| Compound | Space group | System | measured | Method | Remark | Result |
|---|---|---|---|---|---|---|
| MoVPtWSe8 | P2 | - | - | r2SCAN+rVV10 | - | formation enthalpy -0.52 eV atom⁻¹ |
| tetragonal VHfTaC3 | I4mm | (100) face, film thickness 4.7 Å | - | HSE06 | - | density of states within about 0.2 eV of the Fermi energy 0.279 states/eV per atom |
| monoclinic VNiGe | P21/m | - | - | r2SCAN+rVV10 | - | density of states within about 0.2 eV of the Fermi energy 0.564 states/eV per atom |
| hexagonal AgAuAl2O4 | P-6m2 | point defect V_Ag^×, 32-atom supercell, elemental reference states | - | SOGGA | - | defect formation energy 0.47 eV |
| post-perovskite MgGeO3 | Cmcm | - | MgGeO3 (Pbca): optical gap = 5.68 eV (polycrystal, 295 K, diffuse reflectance) | GW (G₀W₀@r2SCAN) | - | calculated maximum bandgap in the neighbourhood of the Fermi energy 5.378 eV; calculated gap between the highest occupied and lowest unoccupied levels 5.378 eV |
| Zr5TiPd10 | I4mm | - | - | PBEsol | - | formation enthalpy -0.73 eV atom⁻¹ |
| orthorhombic Pd5Ag3 | Fmmm | (110) face, film thickness 4.5 Å | - | HSE06 | - | calculated E_gap 0.00 eV |
| tetragonal Cs2HfBr5I | I4mm | - | - | PBEsol | - | elastic tensor component C33 16.30 GPa; elastic tensor component C44 7.59 GPa; polycrystalline Poisson's ratio ν (Hill average) 0.264; longitudinal sound speed in the polycrystalline material 1.959 km s⁻¹; vt (polycrystal) 1.110 km s⁻¹; θD from elastic constants 110.9 K |
| trigonal Co3Si2 | P-3m1 | (0001) face, film thickness 9.3 Å | - | HSE06 | doubtful: it includes the strain energy of another functional's geometry | γ_surf 2.22 J/m2 |
| AlB2-type TiB2 | P6/mmm | (10-11) surface, 6.1 Å film | - | SevenNet-0 (machine-learned potential) | - | γ_surf 2.62 J/m2 |
| Y5Ir4Ni | P4/mmm | (110) surface, 4.7 Å film | - | PBEsol | doubtful | density of states within about 0.2 eV of the Fermi energy 0.554 states/eV per atom |
| L12 Ni3Ge | Pm-3m | - | formation enthalpy = -117 kJ/mol | BEEF-vdW | doubtful: it includes the strain energy of another functional's geometry | formation enthalpy -0.26 eV atom⁻¹ |
| Cd4Hg2Se5Te | P3m1 | - | - | r2SCAN | - | unit cell dimension a 4.399 Å; c 21.57 Å |
| tetragonal Ni6SnTeSe | I4mm | (100) face, film thickness 5.6 Å | - | HSEsol | doubtful: the cells may differ in a second way, such as a distortion that only some of them made, so their differences needn't come from the stated change | density of states within about 0.2 eV of the Fermi energy 0.308 states/eV per atom |
| orthorhombic Ta2O5 | Cmmm | point defect K_i^×, 28-atom supercell, elemental reference states | - | r2SCAN | - | defect formation energy -1.22 eV |
| Sr2AgGa | Amm2 | - | - | PBEsol | - | K0 31 GPa |